crystal; symmetry; case; experiment; functional; remark; ω_max(Γ) [cm-1]
GaAl4As5; I-4m2; -; -; DFT-r2SCAN; without LO-TO splitting; 396
In2Te; Cmcm; +1% biaxial strain in the (100) plane; -; DFT-r2SCAN; without LO-TO splitting; 109
Ca4AlGa3O10; Fmm2, #42; -; -; DFT-r2SCAN; without LO-TO splitting; 795
NbIrAgPt; Pmmm, #47; -; -; DFT-PBEsol; without LO-TO splitting; 203
ordered GaP0.8Sb0.2; Cm, #8; -; -; DFT-HSE06; without LO-TO splitting; 381
ordered Sc2In0.5Al0.5; P-6m2, #187; +4.5% [0001]/[1-100] shear strain; -; DFT-PBEsol; without LO-TO splitting; 286
orthorhombic LaLuO3; -; +2% (001) biaxial strain; -; DFT-PBEsol; without LO-TO splitting; 605
Hf4TaNbC6; C2/m; -; -; PET-OMat-S (machine-learned potential); without LO-TO splitting; 685
WMo5C6; P-6m2, #187; -; -; DFT-PBEsol; without LO-TO splitting; 738
YScO3; R32, #155; -; -; DFT-r2SCAN; without LO-TO splitting; 612
RbKAuAs; Ama2, #40; -; -; DFT-HSE06; without LO-TO splitting; 208
3C-SiC; -; +1.5% [110]/[001] shear strain; unstrained SiC (3C (zinc blende), F-43m): highest zone-centre phonon = 797.5 cm⁻¹ (292 K, FTIR reflectance); DFT-PBEsol; without LO-TO splitting; 795
In2Al2NSb3; Amm2, #38; -; -; DFT-HSE06; without LO-TO splitting; 942
Zn2HfO4; Pbam, #55; -; -; DFT-r2SCAN; without LO-TO splitting; 699
LaCuHfS4; Imma; -; -; PET-OMAD-S (machine-learned potential); without LO-TO splitting; 343
Ru3InSi2; P4/mmm, #123; -; -; DFT-PBEsol; without LO-TO splitting; 402
NaSrInF6; P312, #149; -; -; DFT-PBEsol; "doubtful: two programs disagree under PBEsol; without LO-TO splitting"; 485
PH4Br; P4/nmm; +1.5% shear strain between [100] and [001]; -; rVV10; without LO-TO splitting; 2378
hexagonal diamond Si; P63/mmc; +2% biaxial strain in the (11-20) plane, other dimensions held; unstrained Si (4-layer polytype, P63/mmc): highest zone-centre phonon = 516 cm⁻¹ (powder, Raman at room temperature); PET-OMAD-S (machine-learned potential); without LO-TO splitting; 483
TaMoS3Se; P3m1, #156; -; -; rVV10; without LO-TO splitting; 422
Ti2GaN; R-3m, #166; +1.5% [1-100]/[0001] shear strain; -; DFT-HSE06; without LO-TO splitting; 619
In3AlP3As; R3m, #160; at the lattice parameters of In3AlP3Sb; -; DFT-r2SCAN; without LO-TO splitting; 355
CdZn4Se4Te; R3m, #160; +1.6% (11-20) biaxial strain; -; SevenNet-l3i5 (machine-learned potential); without LO-TO splitting; 203
TiIr2In; P4/mmm, #123; -; -; DFT-PBEsol; without LO-TO splitting; 227